Computed values

1. CsUF6 in R-3: PBEsol+U cell volume per atom 19.6 Å^3/atom; vs experiment: volume = 19.58 Å³/atom (diffraction)
2. S8Ti3Zr in R-3m, No. 166: HSE06+D3(BJ) (remark: without LO-TO splitting) ω_max(Γ) 392 cm^-1
3. Cu2Rh5 in Immm, No. 71, uniaxial strain ε = +2.4% along [001]: PET-OMAD-S (machine-learned potential) strain energy 6.245 meV per atom, tension-positive uniaxial stress 6.058 GPa
4. Br4Rb2S in I4/mmm, No. 139: GGA-PBEsol bulk modulus 10 GPa
5. Sr2As2O2S3 in C2/m: GGA-PBEsol hole effective mass m_h* harmonically averaged over directions 0.370 m_e
6. NbTaTl2Zn4 in P4/mmm, No. 123, (110)-plane biaxial strain: -1%: r²SCAN electronic density of states near the Fermi level (within about 0.4 eV) 0.264 states/eV per atom, strain energy 2.572 meV per atom, mean biaxial stress (tension positive) -2.428 GPa
7. O4Ti2Zn in Fd-3m, No. 227: SOGGA electronic density of states near the Fermi level (within about 0.4 eV) 0.555 states/eV per atom
8. NiPtRu4 in Cm, No. 8, Cm-type order, 38% pairs of dissimilar atoms: optPBE-vdW (remark: doubtful: it includes the strain energy of another functional's geometry) total-energy difference E − E(ordered Amm2) 8.382 meV per atom
9. CdPb2S5Sn2 in R-3m, No. 166: SCAN+rVV10 (remark: doubtful: it includes the strain energy of another functional's geometry) heat of formation -0.55 eV per atom
10. Au3Cd in I4/mmm, +2% uniaxial strain along [110]: SCAN electronic density of states near the Fermi level (within about 0.2 eV) 0.280 states/eV per atom, average Fermi velocity 13.61 10⁵ m/s
11. LiPt2 in Fd-3m, No. 227: SCAN+rVV10 heat of formation -0.55 eV per atom
12. Al2B2NP3 in P3m1, No. 156: r²SCAN cell volume per atom 13.5 Å^3/atom
13. As2Se2SnTe2 in I-4m2, No. 119: HSE theoretical band gap 0.00 eV
14. AgAl4Ca2Pd3 in P-4m2, No. 115: LDA electronic density of states near the Fermi level (within about 0.2 eV) 0.552 states/eV per atom
15. MoS8SrW5 in P1, No. 1: SCAN+rVV10 electronic density of states near the Fermi level (within about 0.4 eV) 0.392 states/eV per atom
16. MgOSc3 in Cmmm, No. 65: optB86b-vdW (remark: doubtful: it includes the strain energy of another functional's geometry) energy relative to the Pm-3m phase 18.58 meV per atom
17. Br5Cs2Ir in P4/mmm, No. 123: revTPSS electronic density of states near the Fermi level (within about 0.2 eV) 0.976 states/eV per atom
18. C16H11IO in P1, No. 1: PBEsol0 theoretical E_g^dir 3.689 eV
19. LaN2 in Fm-3m, No. 225: LDA electronic density of states near the Fermi level (within about 0.2 eV) 1.359 states/eV per atom, average Fermi velocity 3.166 10⁵ m/s
20. Ge4La2MnNi3 in P-4m2, No. 115: r²SCAN electronic density of states near the Fermi level (within about 0.2 eV) 0.554 states/eV per atom, modulus of rigidity (Hill average) 54.76 GPa, Young's modulus (Voigt–Reuss–Hill average) 140.5 GPa, elastic modulus C11 184.7 GPa, elastic modulus C12 53.98 GPa, elastic modulus C13 83.78 GPa
21. C4H5N3O2 in P1, +1.5% uniaxial strain along [100]: HSE06+BSE binding energy E_b of the lowest-energy direct exciton 2.665 eV, spectral position of the lowest-energy bright exciton 2.270 eV
22. CGe6Si3 in R3m, No. 160: GGA-PBEsol mass per unit volume 4.482 g/cm³, average nearest-neighbor distance 2.269 angstrom, length of lattice vector a 3.816 angstrom, c lattice constant 46.89 angstrom, mean radius of the first coordination shell around the silicon site 2.311 angstrom
23. Heusler Co2ScSn: GGA-PBEsol electronic density of states near the Fermi level (within about 0.4 eV) 0.543 states/eV per atom, spin polarization P close to the Fermi level 30.93 %, largest atomic spin magnetic moment 0.631 μB, magnetocrystalline anisotropy K per atom (K > 0 for an easy axis) 0.000 meV per atom, magnetocrystalline anisotropy energy density (positive for an easy axis) 0.000 MJ/m³, orbital magnetic moment of the most magnetic element 0.027 μB; vs experiment: ordered moment = 0.55 μB (for Co, magnetization at 5 K)
24. MoSn3S6Se2 in C2/m: LDA electronic density of states near the Fermi level (within about 0.4 eV) 0.559 states/eV per atom